Crystal & Space group & Case & Theory & Result & measured \\
\hline
RuPt$_{4}$Pd & P4/mmm, tetragonal & - & LDA (VWN) & computed energy band gap 0.00 eV & - \\
Cs$_{4}$Au$_{2}$AsBi & Amm2, orthorhombic & neutral arsenic monovacancy (V$_{\mathrm{As}}$), 32-atom supercell & r2SCAN & highest spin moment of any atom 0.042 μB & - \\
SrAg$_{6}$Zn$_{6}$ & C2/m, monoclinic & - & r2SCAN & a 10.67 Å; b-axis lattice constant 9.259 Å; c-axis lattice parameter 5.160 Å & - \\
ordered In$_{0.75}$Ga$_{0.25}$P & I2$_{1}$2$_{1}$2$_{1}$, orthorhombic & neutral indium monovacancy (V$_{\mathrm{In}}$) (site 2 of 3), 32-atom supercell & HSEsol & computed largest gap near E$_{F}$ 1.183 eV; computed ε(lowest unoccupied) − ε(highest occupied) 0.000 eV & In0.75Ga0.25P (P63mc): band gap 1.6 eV (nanostructure, 10 K, photoluminescence assigned to band-to-band emission) \\
HgZn4SeTe4 & Cm & (010) surface, 8.6 Å film & HSE06 & E$_{surf}$ 0.22 J/m² & - \\
PtAu$_{7}$ & Fm$\bar{3}$m, cubic & neutral platinum monovacancy (V$_{\mathrm{Pt}}$), 32-atom supercell & r2SCAN & average outward breathing displacement of the defect's nearest neighbours -0.037 Å; maximum host-atom displacement 0.037 Å & - \\
stannite Cu$_{2}$ZnSnS$_{4}$ & - & - & HSE06 & computed largest gap near E$_{F}$ 1.221 eV; computed ε(lowest unoccupied) − ε(highest occupied) 1.221 eV & - \\
Zr$_{2}$Pd$_{4}$ZnAl & P$\bar{3}$m1, trigonal & indium-on-palladium substitution (In$_{\mathrm{Pd}}$) (next to 4 Pd, 3 Zn and 4 Zr), 1-in-16 replacement & mBEEF & density of states within about 0.4 eV of the Fermi energy 0.530 states/eV per atom & - \\